Simulation summary

wurtzite BeSe (space group P63mc), +3% shear strain between [1-100] and [11-20]
functional: r2SCAN
remark: without LO-TO splitting
highest phonon wavenumber at q = 0 (without LO–TO splitting): 561 cm⁻¹
experiment: BeSe (F-43m): highest zone-centre phonon 501 cm⁻¹ (film, Raman scattering)

Zr<sub>2</sub>PdAl<sub>3</sub> (space group R-3m, #166)
functional: PBEsol+DMFT
long-time d-shell moment in the paramagnet (maximum over sites): 0.005 μB
largest instantaneous d-shell magnetic moment: 0.764 μB
quasiparticle mass enhancement 1/Z: 1.002

Sr<sub>6</sub>ZrO<sub>8</sub> (space group Fm-3m, #225), at 2 GPa
functional: HSE06
mean atomic volume: 17.1 A^3/atom

La<sub>2</sub>Co<sub>2</sub>AlSi (space group P4mm, #99)
functional: TM
electronic density of states near the Fermi level (within about 0.2 eV): 0.563 states/eV per atom

CsScS<sub>2</sub> (space group P6<sub>3</sub>/mmc, #194), at 6 GPa
functional: PBEsol
remark: without LO-TO splitting
highest phonon wavenumber at q = 0 (without LO–TO splitting): 392 cm⁻¹

Ga<sub>2</sub>PSb (space group P3m1, #156), +1% uniaxial strain along [1-100]
functional: optB88-vdW
electronic density of states near the Fermi level (within about 0.2 eV): 0.042 states/eV per atom

Al<sub>3</sub>PAs<sub>2</sub> (space group I-4m2, #119)
functional: PBEsol
incompressibility: 77 GPa

Rh<sub>2</sub>ZnIn (space group P4/mmm, #123), -2% biaxial strain in the (110) plane
functional: PET-OMat-S (machine-learned potential)
mean atomic volume: 15.0 A^3/atom

BaSr<sub>5</sub>Si<sub>2</sub>O<sub>10</sub> (space group Fmm2, #42), -3.6% biaxial strain in the (001) plane, other dimensions held
functional: PBEsol
static dielectric constant κ: 16.7

ZnTlAlSe<sub>3</sub>Te (space group P1, #1)
functional: B3LYP
remark: without LO-TO splitting
highest phonon wavenumber at q = 0 (without LO–TO splitting): 337 cm⁻¹

LiAgSe (space group Cmme, #67)
functional: PBEsol
mean atomic volume: 21.1 A^3/atom

YNb3Al8 (space group R3m)
functional: r2SCAN
E<sub>form</sub>: -0.38 eV per atom

Au<sub>5</sub>Al (space group Cmmm, #65)
functional: HSE12s
remark: without LO-TO splitting
highest phonon wavenumber at q = 0 (without LO–TO splitting): 180 cm⁻¹

ScNiC<sub>2</sub> (space group P4/nmm, #129)
functional: PBEsol
resistivity ρ at 300 K: 29.0 μΩ cm

NaBiZr<sub>2</sub>O<sub>6</sub> (space group Imm2, #44)
functional: r2SCAN
mean atomic volume: 13.4 A^3/atom

BaSrY<sub>2</sub>Se<sub>6</sub> (space group Cm, #8)
functional: r2SCAN
calculated band-gap energy: 2.31 eV

KInGe (space group P-6m2, #187)
functional: MACE-MPA-0 (machine-learned potential)
shear modulus (VRH average): 13.26 GPa
Hill-averaged Young's modulus: 33.81 GPa
C<sub>11</sub>: 66.25 GPa
C<sub>12</sub>: 30.94 GPa
C<sub>13</sub>: 9.27 GPa
C<sub>33</sub>: 26.65 GPa

InAl<sub>2</sub>NAs<sub>2</sub> (space group P3m1, #156), +3% biaxial strain in the (0001) plane
functional: r2SCAN
strain along the (0001) plane normal: -1.431 %

marcasite-type RuN<sub>2</sub>
functional: PBEsol
remark: without LO-TO splitting
highest phonon wavenumber at q = 0 (without LO–TO splitting): 1011 cm⁻¹

SrLiSi (space group P6<sub>3</sub>/mmc, #194)
functional: r2SCAN
calculated band-gap energy: 0.00 eV

Sr<sub>2</sub>Au<sub>2</sub>CoO<sub>2</sub>S<sub>2</sub> (space group I4/mmm, #139)
functional: HISS
highest spin magnetic moment among all atomic sites: 2.654 μB

MgHg<sub>2</sub>SSe<sub>2</sub> (space group P3m1, #156)
functional: LAK
remark: doubtful: it includes the strain energy of another functional's geometry
E<sub>form</sub>: -0.32 eV per atom

In<sub>4</sub>PN<sub>3</sub> (space group P-43m, #215)
functional: PET-OMat-S (machine-learned potential)
mean atomic volume: 18.4 A^3/atom

Au4Pd3 (space group I4/mmm)
functional: PBEsol
remark: doubtful
electronic density of states near the Fermi level (within about 0.2 eV): 0.650 states/eV per atom